compound; space group; experiment; functional; result
theta-Fe4Al13; -; a = 15.495, b = 8.084, c = 12.491 Å (monoclinic, powder XRD, on the paper's own axes); optB88-vdW; "lattice constant a 15.393 Å; lattice constant b 8.032 Å; lattice constant c 12.431 Å; cell angle β 107.71 degrees"
HoIr; Pm-3m; a = 3.383 Å (CsCl type); r²SCAN; lattice constant a 3.390 Å
yuanjiangite (AuSn); -; a = 4.323, c = 5.517 Å (δ); vdW-DF-cx; "lattice constant a 4.337 Å; lattice constant c 5.589 Å"
Co3S4; Fd-3m; a = 9.42 Å (H1_1 (spinel type), diffraction); PBEsol; lattice constant a 9.152 Å
tetragonal WSi2; I4/mmm; a = 3.212, c = 7.835 Å (MoSi2 type); HSEsol; "lattice constant a 3.189 Å; lattice constant c 7.768 Å"
vanadium aluminum carbide MAX phase; -; a = 2.913, c = 13.14 Å (H phase (Cr2AlC type)); SCAN; "lattice constant a 2.882 Å; lattice constant c 13.050 Å"
full-Heusler Ru2VSi; -; -; vdW-DF2; lattice constant a 6.059 Å
rock-salt calcium selenide; -; a = 5.91 Å (host lattice for dilute Eu2+ doping); optB86b-vdW; lattice constant a 5.899 Å
YSAG (yttrium scandium aluminum garnet); -; a = 12.271 Å (diffraction); PBE; lattice constant a 12.422 Å
rock-salt lithium hydride; -; a = 4.1 Å; RPBE; lattice constant a 4.067 Å
CeOs4P12; Im-3; a = 8.063 Å (X-ray diffraction); HSE06; lattice constant a 8.052 Å
Mo3Sb7 (molybdenum antimonide); Im-3m; a = 9.569 Å (cubic Ir3Ge7-type, 300 K, powder X-ray diffraction); HSEsol; lattice constant a 9.476 Å
LiEuPSe4; Ama2; a = 10.559, b = 10.415, c = 6.492 Å (crystal structure refinement, on the paper's own axes); r2SCAN+D3; "lattice constant a 9.740 Å; lattice constant b 9.829 Å; lattice constant c 7.322 Å"
SrGeO3 (strontium germanate); Pm-3m; -; LDA; lattice constant a 3.763 Å
skutterudite iridium triantimonide; -; a = 9.251 Å (skutterudite); r2SCAN-L; lattice constant a 9.360 Å
spinel silver molybdate; -; a = 9.26 Å (spinel); LDA; lattice constant a 9.069 Å